Zn3SiSe (space group P3m1), sheet, 2 layers
functional: DFT (LDA)
electronic DOS in a window of about ±0.2 eV centered on the Fermi energy: 0.188 states/eV per atom

theta-TaN (space group P-6m2), (11-20) slab, 4.4 Å slab
functional: WC
vacuum work function: 4.2 eV
expt.: TaN (phase not stated): work function = 4.3 eV (film, approximate, gate metal)

Al6Re (space group Cmcm), tin dopant on an aluminum site (site 2 of 3), 1 of 24 replaced
functional: DFT-PBEsol
electronic DOS in a window of about ±0.4 eV centered on the Fermi energy: 0.266 states/eV per atom

rhombohedral TiBaO3
functional: rigid-ion Morse (force field)
remark: doubtful: this method may have relaxed the cell to another structure than the given one
cell volume per atom: 13 Å3/atom
expt.: volume = 12.83 Å³/atom (diffraction)

cristobalite-type BAsO4 (space group I-4), (100) slab, 4.5 Å slab
functional: HSE06@PBE
calculated energy gap: 4.7 eV

AgCuI2 (space group P-4m2)
functional: DFT-PBEsol
arithmetic mean of the Voigt and Reuss shear moduli: 10.24 GPa
Hill Young's modulus EH: 28.36 GPa
ω_max(Γ) of the simulation cell: 144.0 cm^-1

IrTiSi2 (space group Pmc21)
functional: MACE-MPA-0 (machine-learned potential)
arithmetic mean of the Voigt and Reuss shear moduli: 38.99 GPa
Hill Young's modulus EH: 108.5 GPa

Ti2CN (space group Imm2), oxygen dopant on a nitrogen site, 25% O-doped
functional: SCAN
electronic DOS in a window of about ±0.4 eV centered on the Fermi energy: 0.577 states/eV per atom

3R-MoS2, free-standing 2D crystal, 1 ML
functional: PBE+D3(BJ)
ionization potential: 5.9 eV
expt.: MoS2 (2H monolayer, P63/mmc): ionisation energy = 6.02 eV (monolayer, UPS)

L10 GaMn
functional: DFT-PBE
electronic DOS in a window of about ±0.2 eV centered on the Fermi energy: 0.447 states/eV per atom
avg. Fermi velocity vF: 5.310 10⁵ m/s
spin polarization near EF: -26.59 %
largest atomic spin magnetic moment: 2.290 μ_B

YBe2N2Br (space group P-6m2), (11-20) slab, 7.8 Å slab
functional: DFT-PBE
remark: doubtful: the cells may differ in a second way, such as a distortion that only some of them made, so their differences needn't come from the stated change
EA: 2.9 eV

Ge2SiH, sheet, with F for the outermost H
functional: DFT-PBEsol
ionization potential: 6.9 eV